First-principles data

At the MACE-MPA-0 (machine-learned potential) level, TaNiH [#38] shows a ΔE_f of -0.1 eV/atom.

At the r2SCAN level, Fe4Co3Pt [Cmmm] (remark: doubtful: it includes the strain energy of another functional's geometry) shows a ΔE_f of -0.2 eV/atom.

At the PET-OMat-S (machine-learned potential) level, K2PtSeS [#47] (biaxial ε_∥ = -2.4%, (001) plane) shows a softest optical mode frequency at q = 0 (negative if unstable) of 32.69 cm^-1.

At the SCAN level, PZT 50/50 [#25] (biaxial ε_∥ = +0.5%, (001) plane) (remark: doubtful) shows a directional harmonic mean hole mass ⟨1/m_h*⟩⁻¹ of 0.550 m0.

At the PBE level, WMo3 [R-3m] (-1.2% uniaxial strain along [1-100]) shows an a-axis length of 8.886 Å, a lattice constant c of 2.759 Å, a crystallographic density D_x of 12.37 g/cm^3, a mean NN distance of 2.715 Å, a shortest W nearest-neighbour distance of 2.715 Å and a longest W–X distance (X = first-shell neighbor) of 2.759 Å.

According to PBEsol, scheelite-type zirconium silicate (biaxial ε_∥ = +2%, (100) plane) (remark: without LO-TO splitting) has a highest phonon wavenumber at q = 0 (without LO–TO splitting) of 862 cm^-1. When unstrained ZrSiO4 (I41/a) is measured, the highest zone-centre phonon is 887 cm⁻¹ (298 K, Raman).

According to AM05, rock-salt vanadium nitride [#225] has an elastic tensor component C44 of 129.3 GPa, a ν (Hill average) of 0.283, an aggregate compressional wave velocity V_P of 9.457 km s⁻¹, a transverse elastic wave velocity in the polycrystal of 5.202 km s⁻¹ and a Debye temperature from elastic constants of 845.6 K. In experiments on it, the Debye temperature is 527 K (NaCl type, 298 K, diffraction, X-ray Debye-Waller factors). In experiments on VN (Fm-3m), the C44 is 133 GPa (film, line-focus acoustic microscopy) and the Poisson's ratio is 0.256 (film, VRH average of measured elastic constants).

At the EAM (force field) level, FeCo4Ni [#156] (remark: without LO-TO splitting) shows a highest phonon wavenumber at q = 0 (without LO–TO splitting) of 312 cm^-1.

According to PBEsol, SrNbO3 [#221] (pressurized to 20 GPa) has an atomic volume of 12 Å³ per atom. In the lab, SrNbO3 (Pnma) at ambient pressure shows a volume of 13.07 Å³/atom (diffraction).

According to LDA, TaMo [#65] has an atomic volume of 16 Å³ per atom.

At the BLYP level, Ru3IrO8 [#12] shows an atomic volume of 11 Å³ per atom.

According to PBEsol, NaAsSe2 [#166] has an atomic volume of 23 Å³ per atom. As measured, NaAsSe2 (Pc) has a volume of 25.47 Å³/atom (100 K, diffraction).